First-principles data

Within PBEsol, the rhombohedral BaTiH$_{4}$(11$\bar{2}$0) surface [R$\bar{3}$m] (5.2 Å film) is found to have a work function of 2.0 eV.
Within HISS, neutral antisite aluminum on the tin sublattice in tetragonal La$_{5}$Al$_{2}$Sn [I4/mcm] (32-atom cell) is found to have a density of states within about 0.4 eV of the Fermi level of 0.757 states/eV per atom.
Chromium at the vanadium position in tetragonal VMoO$_{5}$ [P4/n] (1 in 4) was studied in HSE06 (remark: doubtful), where its computed widest gap near the Fermi level equals 2.091 eV. When undoped VMoO5 (P4/n) is measured, the band gap is 1.6 eV (photoacoustic spectroscopy).
Within PBEsol, the orthorhombic Pd$_{3}$NiZn$_{2}$(010) surface [Cmmm] (19.0 Å film) is found to have a surface energy of 1.7 J/m2.